First-principles data

Formula, Space group, System, Method, Result, expt.
diiron triselenide, Imm2, -, r2SCAN, largest atomic moment 3.39 μB; magnetisation 0.00 T; lead of parallel spins over the best other order -503 meV per magnetic atom, -
sodium magnesium orthophosphate, Pnma, -, r2SCAN+rVV10, static dielectric constant 5.9, -
KNi2CoO6, P-31m, temperature: 300, "Boltzmann equation in PET-MAD, on a structure that the potential relaxed and DFT didn't", share of the lattice thermal conductivity that is tunnelling between modes at 300 K by the Boltzmann equation in a learned potential 2 %; share of the heat-carrying phonons' scattering that is by four-phonon collisions at 300 K by the Boltzmann equation in a learned potential 8 %; free path beyond which half of the heat is carried at 300 K by the Boltzmann equation in a learned potential 41.6 nm, -
CdBe(SCN)4, C2, -, r2SCAN, electronic permittivity by r2SCAN 2.32, -
reidite (zirconium(IV) silicate), I4_1/a, -, HSE06, theoretical band gap 5.98 eV, "ZrSiO4 (body-centred tetragonal, I41/amd): band gap = 6.5 eV (approximate)"
LaRh2Si2, I4/mmm, -, PBEsol, density 7.77 g/cm³; states at Fermi level 0.58 per eV per atom, -
KAlAsH, P3m1, -, r2SCAN, net magnetic moment 0.00 μB/atom, -
TlRh3Te2, P6/mmm, -, r2SCAN, volume 20.7 Å³/atom, -
Na2BaMgBi2, Pmc2_1, -, r2SCAN+rVV10, density 5.43 g/cm³; energy above competing phases 31 meV/atom; cohesive energy 2.61 eV/atom, -
half-Heusler NiZnSb, -, -, r2SCAN, phonon-limited resistivity at 300 K 7.7 μΩ cm, -
RbHgCrO4, C2/m, -, an optimally tuned hybrid (PBE-based), tuned share of exact exchange at short range 18.5 %; spread of the Wannier function that it's tuned on 1.31 Å², -
molybdic anhydride, I4mm, -, r2SCAN+D4, density 3.74 g/cm³; energy above competing phases 122 meV/atom, MoO3 (Pnma): density = 4.69 g/cm³ (298 K)
RhIrBeB2, P4/nmm, -, LDA, depth of absorption at 30.4 nm by TDDFT 18.5 nm; depth of absorption at 58.4 nm by TDDFT 5.8 nm; reflectance at 30.4 nm by TDDFT 1.59 %; reflectance at 58.4 nm by TDDFT 29.8 %, -
caustic soda, P4/nmm, -, rev-vdW-DF2, volume 11.0 Å³/atom, NaOH (P21/m): volume = 10.98 Å³/atom (diffraction)
magnesium thioaluminate, P6_3mc, -, r2SCAN+rVV10, mean electron effective mass 0.49 m_e, -
Cs2TlBiF6, Fm-3m, -, HSE06, theoretical band gap 4.10 eV, -